{"formula": "cubic AcFO", "sg": "F-43m", "xc": "r²SCAN", "density [g/cm³]": 8.25, "energy above competing phases [meV/atom]": 39, "cohesive energy [eV/atom]": 6.50, "expt.": "AcFO (Fm-3m): density 8.28 g/cm³ (298 K)"}
{"formula": "orthorhombic GdLiO2", "sg": "Pnma", "xc": "r²SCAN", "largest atomic moment [μB]": 6.83, "magnetisation [T]": 0.00, "lead of parallel spins over the best other order [meV per magnetic atom]": -3}
{"formula": "B2 OsSi(211) surface", "xc": "PBE", "work function [eV]": 4.74}
{"formula": "monoclinic N2O4Ta2Th", "sg": "C2/m", "xc": "vdW-DF3-opt2", "volume [Å³/atom]": 13.7}
{"formula": "Ti–vacancy complex in HfO2 with the vacancy on an adjacent fourfold site at Δμ(O) = −3.8 eV", "xc": "VASP (PBEsol, Makov-Payne)", "relaxation energy of the first electron [eV]": 1.00, "optical depth of the first electron [eV]": 2.70}
{"formula": "monoclinic NOP", "sg": "C2/c", "xc": "r²SCAN", "hole self-trapping energy [eV]": 0.56, "depth of the self-trapped hole's level [eV]": 1.35}
{"formula": "hexagonal NiPY", "sg": "P63/mmc", "xc": "r²SCAN", "density [g/cm³]": 5.88, "energy above competing phases [meV/atom]": -54, "cohesive energy [eV/atom]": 5.39, "states at Fermi level [per eV per atom]": 0.53}
{"formula": "HgI2-type Cl2Zn", "xc": "HSE06", "theoretical band gap [eV]": 5.31}
{"formula": "PdGa4", "sg": "Im-3m", "xc": "r²SCAN", "formation energy [eV/atom]": -0.06}
{"formula": "monoclinic Ba2CaO6", "sg": "P21/c", "xc": "HSE06", "theoretical band gap [eV]": 3.85}
{"formula": "orthorhombic Mo2NbRe", "sg": "Immm", "xc": "r2SCAN+rVV10", "density [g/cm³]": 12.35, "cohesive energy [eV/atom]": 6.82, "states at Fermi level [per eV per atom]": 0.51}
{"formula": "trigonal AlO8RbS2", "sg": "P-3m1", "xc": "r²SCAN", "electronic permittivity by r2SCAN": 2.26}
{"formula": "ZnTe–MgTe alloy (5% MgTe) doped with As to 10^18 cm⁻³, grown at 500 °C, anion share 0.25 and a hydrogen partial pressure of 10^−1 bar, with a post-growth anneal at 450 °C", "xc": "VASP (PBEsol)", "log10 of the holes per cm³": 17.84, "supersaturation [eV]": -0.511}
{"formula": "Zn2HfTiN4", "sg": "Pmc21", "xc": "HSE06+D3", "magnetic moment [μB/atom]": 0.00}
{"formula": "B(tBu)(SMe)2, 280 °C", "xc": "B3LYP-D3(BJ)", "saddle energy on oxide [eV]": 0.40, "reaction energy on oxide [eV]": -0.74}
{"formula": "tetragonal O4RhTa", "sg": "I41md", "xc": "HSE06", "theoretical least direct gap [eV]": 2.77}
{"formula": "orthorhombic Cl4CsGa", "sg": "Pnma", "xc": "r²SCAN", "volume [Å³/atom]": 33.3, "expt.": "volume 31.91 Å³/atom (diffraction)"}
{"formula": "rhombohedral ordered BSe0.5S0.5", "sg": "R-3m", "xc": "r2SCAN+D4", "theoretical band gap [eV]": 1.97}
{"formula": "cubic Cu2O(110) surface", "sg": "Pn-3m", "xc": "r2SCAN+rVV10", "surface energy [J/m2]": 1.17}
{"formula": "Ga2In2PAs3 grown anion-first on Ga2AsSb that is strained by −1%", "xc": "VASP (LAK)", "remark": "positive if it keeps its carrier in the second material", "valence band offset [eV]": 0.505, "conduction band offset [eV]": -0.0126}
{"formula": "rock-salt EuS", "sg": "Fm-3m", "xc": "r²SCAN", "volume [Å³/atom]": 25.3, "expt.": "volume 26.58 Å³/atom (diffraction)"}
{"formula": "cubic AlCsO4Ti", "sg": "F-43m", "xc": "r²SCAN", "electronic permittivity by r2SCAN": 2.74}
{"formula": "cubic ordered Mg0.5Hg0.5", "sg": "Pm-3m", "xc": "PBE", "magnetic moment [μB/atom]": 0.00}
{"formula": "rhombohedral F6MgNb", "xc": "r²SCAN", "remark": "the magnetic order is undecided", "largest atomic moment [μB]": 0.49, "magnetisation [T]": 0.10, "lead of parallel spins over the best other order [meV per magnetic atom]": 0.0}